Computed values

compound & symmetry & case & method & average volume per atom [A^3/atom] & measured \\
\hline
Co1 O4 Ta1 & I4$_{1}$md & without spin polarization & r2SCAN+U & 10.3 & - \\
KSi & P-43n & - & DFT (r2SCAN) & 31.4 & volume = 31.40 Å³/atom (293 K, diffraction) \\
La2CuInSe5 & Cmc21 & - & r2SCAN+rVV10 & 24.1 & La2CuInSe5 (Pnma): volume = 24.26 Å³/atom (295 K, diffraction) \\
Ni$_{4}$Y$_{4}$Si$_{7}$ & Cmcm & - & DFT (r2SCAN) & 16.5 & - \\
PdRh$_{2}$CaB$_{2}$ & Cmmm & - & DFT (r2SCAN) & 13.3 & - \\
NaPbF3 & R3c & - & DFT (r2SCAN) & 15.8 & - \\
CaCuN & P4/mmm & - & r2SCAN+rVV10 & 15.1 & - \\
monoclinic GdLuCu$_2$Se$_4$ & P2/m & - & r2SCAN+rVV10 & 22.6 & - \\
In$_{2}$ZnS$_{4}$ & I$\bar{4}$2d & - & DFT-PBE & 24.1 & In2ZnS4 (R3m): volume = 22.90 Å³/atom (diffraction) \\
Zr$_{6}$LaS$_{8}$ & R$\bar{3}$ & - & DFT-PBE & 22.6 & - \\
Hf$_{2}$Bi$_{2}$S$_{7}$ & P$\bar{3}$m1 & - & r2SCAN+rVV10 & 24.2 & - \\
Mn$_{2}$BeSi$_{2}$O$_{7}$ & P2$_{1}$ & - & r2SCAN+U+rVV10 & 10.6 & - \\
spinel ZnY$_{2}$Se$_{4}$ & - & - & DFT (r2SCAN) & 26.9 & - \\
MgSr$_{2}$Br$_{6}$ & R$\bar{3}$ & - & HSE06+D3 & 30.5 & - \\
PtTl$_{2}$I$_{4}$Cl$_{2}$ & P4$_{2}$/mnm & - & r2SCAN+rVV10 & 33.0 & - \\
Tl$_{3}$Cs$_{2}$I$_{5}$Br$_{2}$ & Pmmm & - & r2SCAN+rVV10 & 41.7 & - \\
Al$_{2}$Pd$_{3}$Ca & P6/mmm & - & DFT (r2SCAN) & 17.7 & - \\
Mg$_{2}$CaLi$_{3}$N$_{3}$ & R3m & - & DFT (r2SCAN) & 11.7 & - \\
Ti$_{2}$CsF$_{7}$ & P4/mmm & - & r2SCAN+U & 16.8 & - \\
Co$_{4}$Se$_{3}$S$_{5}$ & R3 & - & DFT (r2SCAN) & 15.2 & - \\
LaKTe$_{2}$ & R$\bar{3}$m & - & DFT-PBE & 39.7 & volume = 38.36 Å³/atom (diffraction) \\
Mn(HCO$_{2}$)$_{2}$ & P2$_{1}$/c & - & r2SCAN+U+rVV10 & 10.2 & - \\
Al$_{3}$Ni$_{3}$Si$_{4}$ & Im$\bar{3}$m & - & DFT-PBE & 13.7 & - \\
PaKF$_{6}$ & Cmme & - & DFT (r2SCAN) & 16.8 & - \\